DFT results

Crystal; Symmetry; Case; Theory; Remark; Result; measured
Sc2AsSb(11-20) surface; R-3m; 5.9 Å film; r2SCAN; -; "average nearest-neighbour interatomic distance 2.762 angstrom; distance between the top and bottom atomic planes of the slab 4.540 angstrom; shortest interatomic distance d_min 2.668 angstrom"; -
L12 InNi3(3 1 1) surface; -; 6.7 Å film; PBEsol; -; "DOS within ~0.2 eV of EF 1.213 states/eV per atom; near-EF spin polarization -47.04 %; largest on-site spin moment 0.417 Bohr magnetons"; -
VRu3; Pm-3m; -; PBEsol; -; "C44 200.4 GPa; Poisson's ratio (Voigt–Reuss–Hill average) 0.287; polycrystalline longitudinal sound velocity 6.780 km/s; shear sound speed (polycrystalline) 3.707 km/s; θD from elastic constants 519.9 K"; -
AuAsS4; P-1; Ge replacing As, 16.7% Ge; HSE06+D3(BJ); doubtful; "net spin magnetic moment per cell 1 Bohr magnetons; largest on-site spin moment 0.282 Bohr magnetons"; -
IrZrAs; Imm2; neutral As self-interstitial, 24-atom cell; PBEsol; -; DOS within ~0.4 eV of EF 0.407 states/eV per atom; -
Ca2RuIrSn4; Pm; -; optB88-vdW; -; DOS within ~0.4 eV of EF 0.485 states/eV per atom; -
La3Cu4Al3In; R3m; -; r2SCAN; -; DOS within ~0.4 eV of EF 0.421 states/eV per atom; -
InAl3Zn4N4O4; P1; -; N12-SX; -; calculated energy band gap 3.13 eV; -
ZnCu2RuY4; R-3m; Fe replacing Cu, 1 in 8; HSE06; -; DOS within ~0.4 eV of EF 0.506 states/eV per atom; -
HfTi2VN4; P4mm; Se substituting for N (next to 1 Hf and 5 Ti), 1 in 16; r2SCAN; -; "DOS within ~0.4 eV of EF 0.416 states/eV per atom; near-EF spin polarization 22.32 %; net spin magnetic moment per cell 8.041 Bohr magnetons; largest on-site spin moment 1.679 Bohr magnetons"; -
Ni2Ge; P63/mmc; Fe replacing Ni (11-fold site), 1 in 24; HSE06; -; "DOS within ~0.4 eV of EF 0.382 states/eV per atom; near-EF spin polarization 2.15 %; net spin magnetic moment per cell 2.352 Bohr magnetons; largest on-site spin moment 2.712 Bohr magnetons"; -
ZrGe(0 0 1) surface; Pnma; 5.4 Å film; HSE06; doubtful: it includes the strain energy of another functional's geometry; surface energy per unit area 1.44 J/m²; -
ZnHgMgS3; P3m1; In replacing Hg (site 2 of 2), 1 in 8; DD-r²SCANH; doubtful: a missing or small moment may come from starting with too little spin, or none; "calculated width of the largest electronic gap close to EF 1.233 eV; calculated occupied-unoccupied gap 0.000 eV; net spin magnetic moment per cell 0.000 Bohr magnetons; largest on-site spin moment 0.000 Bohr magnetons"; -
Sr2NaKBr6; R3; -; LDA; -; ΔHf -2.19 eV per atom; -
InNaFr2F6(1 1 0) surface; Fm-3m; 6.4 Å film; HSE06; -; IP 8.70 eV; -
PtNiSi4; P4/mmm; -; OFR2; -; DOS within ~0.4 eV of EF 0.292 states/eV per atom; -
Co2CrTi; P4/mmm; neutral Co on the Cr site, 32-atom cell; r2SCAN; doubtful; "average outward displacement of the defect's nearest neighbors 0.000 angstrom; largest atomic shift in the host crystal 0.033 angstrom"; -
Ag8Pt15IrZr8; I-4m2; -; WC; -; DOS within ~0.4 eV of EF 0.371 states/eV per atom; -
D019 Co3Pt; P63/mmc; (0001) surface, 6.1 Å film; r²SCAN+rVV10; -; total magnetic moment per atom 1.56 Bohr magnetons per atom; -
NiIr2Ca2(1 0 0) surface; Immm; 10.8 Å film; PBEsol; -; calculated energy band gap 0.00 eV; -
Au2SnSb; R3m; (11-20) surface, 8.3 Å film; HSE06; -; DOS within ~0.2 eV of EF 0.380 states/eV per atom; -
SnAgAu4(1 0 0) surface; C2/m; 9.6 Å film; HISS; doubtful: it includes the strain energy of another functional's geometry; surface energy per unit area 0.72 J/m²; -
Zn2YO6; P-31m; -; r2SCAN; -; "cell parameter a 4.987 angstrom; c lattice constant 4.964 angstrom; mass density 4.903 g/cc; average nearest-neighbour interatomic distance 1.980 angstrom; mean interatomic distance between zinc and its 6 nearest neighbouring atoms 1.941 angstrom"; -
Cu2AuY3Mg3(10-10) surface; P-62m; 6.4 Å film; PBEsol; -; DOS within ~0.2 eV of EF 1.056 states/eV per atom; -
VCsI3(10-10) surface; P63/mmc; 6.9 Å film; mBEEF; not the ground state; conduction band minimum below the vacuum level 2.34 eV; -
NbMo3SSe7; P3m1; -; HISS; -; DOS within ~0.4 eV of EF 0.160 states/eV per atom; -
InZnMg; -; (11-20)-oriented film, about 9 Å thick, with Sn for the outermost In; HSE12+SOC; -; WF 4.25 eV; -
ZnCuAgY3Mg3; P-6; neutral Zn self-interstitial, 27-atom cell, from the pure elements; r2SCAN; doubtful: a label or description may not fit the structure that was computed; ΔEf 0.65 eV; -
anatase TiO2; -; -; r2SCAN; -; "cell parameter a 3.778 angstrom; c lattice constant 9.584 angstrom"; a = 3.784, c = 9.515 Å (anatase)
Cs2CaCdI6; -; (10-10) film, about 7 Å thick, with Cl for the outermost I; WC; -; IP 5.40 eV; -
RuLaCa2Sr; P4/mmm; -; r²SCAN+SOC; -; DOS within ~0.4 eV of EF 0.863 states/eV per atom; -
ZnIr3Hf4; I4/mmm; -; r2SCAN; -; "cell parameter a 4.634 angstrom; c lattice constant 13.28 angstrom"; -